Calculated properties

YAu2 in I4/mmm | LDA (remark: without LO-TO splitting) | maximum zone-center phonon frequency (no LO-TO splitting) 178 cm^-1
hcp metallic silver in P63/mmc, +2% uniaxial strain along [1-100] | revPBE (remark: without LO-TO splitting) | maximum zone-center phonon frequency (no LO-TO splitting) 169 cm^-1
wurtzite ZnO in P63mc, -0.8% biaxial strain in the (0001) plane | GGA-PBEsol (remark: without LO-TO splitting) | maximum zone-center phonon frequency (no LO-TO splitting) 544 cm^-1 [lab value: ZnO (P63mc): highest zone-centre phonon = 552 cm⁻¹ (the silent B1 mode, at 10 K, by inelastic neutron scattering, on a single crystal)]
AsCNaO in R3m | SevenNet-0 (machine-learned potential) (remark: doubtful: it relaxed to a cell whose proportions differ from the given one's by over 8%; without LO-TO splitting) | maximum zone-center phonon frequency (no LO-TO splitting) 2098 cm^-1
α-elemental magnesium, +1.5% biaxial strain in the (0001) plane, other dimensions held | SevenNet-l3i5 (machine-learned potential) (remark: without LO-TO splitting) | maximum zone-center phonon frequency (no LO-TO splitting) 209 cm^-1 [lab value: unstrained Mg (hcp, P63/mmc): highest zone-centre phonon = 7.23 THz (290 K, Γ3+ mode, from force-constant fit to measured phonon data)]
CuIr in P-6m2 | RPBE (remark: without LO-TO splitting) | maximum zone-center phonon frequency (no LO-TO splitting) 229 cm^-1
zinc blende boron monophosphide in F-43m, -3% biaxial strain in the (001) plane | GGA-PBEsol (remark: without LO-TO splitting) | maximum zone-center phonon frequency (no LO-TO splitting) 849 cm^-1 [lab value: unstrained BP (zinc blende, F-43m): highest zone-centre phonon = 794 cm⁻¹ (300 K, Raman scattering)]
hexagonal lanthanum oxysulphide in P-3m1, +4.5% biaxial strain in the (0001) plane | GGA-PBEsol (remark: without LO-TO splitting) | maximum zone-center phonon frequency (no LO-TO splitting) 431 cm^-1
PtRuTa2 in I4/mmm | PET-OMAD-S (machine-learned potential) (remark: without LO-TO splitting) | maximum zone-center phonon frequency (no LO-TO splitting) 202 cm^-1
Ba2IP in R-3m | PET-OMAD-S (machine-learned potential) (remark: without LO-TO splitting) | maximum zone-center phonon frequency (no LO-TO splitting) 199 cm^-1
Ba2InO6V in Fm-3m | SevenNet-l3i5 (machine-learned potential) (remark: without LO-TO splitting) | maximum zone-center phonon frequency (no LO-TO splitting) 725 cm^-1
β-CuPd | SevenNet-0 (machine-learned potential) (remark: without LO-TO splitting) | maximum zone-center phonon frequency (no LO-TO splitting) 195 cm^-1
wurtzite zinc(II) sulfide in P63mc, +2.25% biaxial strain in the (0001) plane | PET-OMat-S (machine-learned potential) (remark: without LO-TO splitting) | maximum zone-center phonon frequency (no LO-TO splitting) 319 cm^-1 [lab value: unstrained ZnS (F-43m): highest zone-centre phonon = 278 cm⁻¹ (at 16 K, by Raman scattering)]
B2 AuMg | GGA-PBEsol (remark: without LO-TO splitting) | maximum zone-center phonon frequency (no LO-TO splitting) 206 cm^-1
rock salt magnesium monosulfide, +2% biaxial strain in the (001) plane | GGA-PBEsol (remark: without LO-TO splitting) | maximum zone-center phonon frequency (no LO-TO splitting) 274 cm^-1 [lab value: unstrained MgS (Fm-3m): highest zone-centre phonon = 240 cm⁻¹ (infrared spectroscopy)]
A15 SbTi3 | PET-OMAD-S (machine-learned potential) (remark: without LO-TO splitting) | maximum zone-center phonon frequency (no LO-TO splitting) 273 cm^-1
AuRbTe in P63/mmc | PET-OMAD-S (machine-learned potential) (remark: without LO-TO splitting) | maximum zone-center phonon frequency (no LO-TO splitting) 128 cm^-1
PbSb2O6 (lead metaantimonate) in P-31m, +2% biaxial strain in the (0001) plane | GGA-PBEsol (remark: without LO-TO splitting) | maximum zone-center phonon frequency (no LO-TO splitting) 621 cm^-1
Cs2SeCl6 (cesium hexachloroselenate(IV)) in Fm-3m | GGA-PBEsol (remark: without LO-TO splitting) | maximum zone-center phonon frequency (no LO-TO splitting) 276 cm^-1
Co2RuTa in P4/mmm | PET-OMAD-S (machine-learned potential) (remark: without LO-TO splitting) | maximum zone-center phonon frequency (no LO-TO splitting) 249 cm^-1
Mo2NbW in Fm-3m | GGA-PBEsol (remark: without LO-TO splitting) | maximum zone-center phonon frequency (no LO-TO splitting) 250 cm^-1
caesium silver bismuth chloride double perovskite, at 1 GPa | GGA-PBEsol (remark: without LO-TO splitting) | maximum zone-center phonon frequency (no LO-TO splitting) 288 cm^-1 [lab value: Cs2AgBiCl6 (Fm-3m) at ambient pressure: highest zone-centre phonon = 282 cm⁻¹ (powder, Raman)]
Al2AsInP2 in P3m1 | PET-OMAD-S (machine-learned potential) (remark: without LO-TO splitting) | maximum zone-center phonon frequency (no LO-TO splitting) 413 cm^-1
hcp lutecium, -1% uniaxial strain along [0001] | GGA-PBEsol (remark: without LO-TO splitting) | maximum zone-center phonon frequency (no LO-TO splitting) 132 cm^-1